Computed values

We ran isotropic Eliashberg theory in r2SCAN on Y4Ni3Zn (space group No. 25) and found that its Tc (iso. Eliashberg, r2SCAN, incl. any SOC correction) is 0.4 K.

We ran r²SCAN on Al2SbTe (space group No. 123) and found that its modulus of rigidity (G) is 42 GPa and its Young's modulus is 103 GPa.

When Ba2LaFeO6 (space group No. 225) is calculated with r2SCAN+U, the cell volume per atom is 14.8 Å3/atom.

When magnesium diboride (MgB2) (space group No. 141) is calculated with r²SCAN, the cell volume per atom is 9.3 Å3/atom. Experiment gives MgB2 (P6/mmm) a volume of 9.68 Å³/atom (diffraction).

We ran r²SCAN on Ge3Te4S2 (space group No. 43) and found that its magnetic moment is 0.00 μB per atom.

When Mg4NiGe (space group No. 125) is calculated with PBEsol, the density ρ is 3.37 g/cm³ and the density of states at the Fermi energy is 0.28 per eV per atom.

When La3AlTe6 (space group No. 36) is calculated with r²SCAN, the calculated energy gap is 1.56 eV.

When Na2LiMg2In3 (space group P-4m2) (spin-orbit: if heavy) is calculated with r²SCAN, the r2SCAN resistivity of a square wire of width 8 nm at 300 K, including any spin-orbit correction is 75.5 uOhm cm.

We ran r²SCAN on RbBiO3 (space group Pn-3) and found that its modulus of rigidity (G) is 35 GPa and its Young's modulus is 88 GPa.

We ran r2SCAN+U on the (112) face of Na5Mn2AlF12 (space group No. 2) and found that its γ_surf is 0.49 J m⁻².

We ran r²SCAN on Tb3O4F (space group R-3m) and found that its bulk modulus B is 151 GPa.

When HgP2 (space group No. 33) is calculated with HSE06, the calculated energy gap is 1.92 eV.

We ran r2SCAN, from the optical spectrum on B2 ruthenium monoaluminide (space group No. 221) and found that its intraband plasma energy ħω_p is 8.02 eV.

When CaDy16HfSe7S20 (space group No. 8) is calculated with r²SCAN, the density ρ is 5.46 g/cm³.

When ordered In0.75Al0.25As (space group No. 215) (temperature: 300) is calculated with r2SCAN+rVV10, the maximum directional lattice thermal conductivity at 300 K from the Boltzmann transport equation with r2SCAN is 16.81 W/(m·K), the mean κ_lat at 300 K with no phonon–isotope scattering (r2SCAN phonon BTE) is 16.83 W/(m·K), the four-phonon (4ph) share of scattering among the phonons responsible for heat transport at 300 K from the Peierls–Boltzmann equation in r2SCAN is 15.0 %, the cutoff MFP giving half of the total lattice thermal conductivity at 300 K by the BTE with the r2SCAN meta-GGA is 263.9 nm, the r2SCAN phonon thermal conductivity in the a direction at 300 K from Boltzmann transport theory is 16.81 W/(m·K) and the lattice thermal cond. κ_latt ∥ b (T = 300 K, r2SCAN, Boltzmann eq.) is 16.81 W/(m·K).

When Sc2Mg6N (space group No. 166) is calculated with r²SCAN, the ΔHf is -0.47 eV atom⁻¹.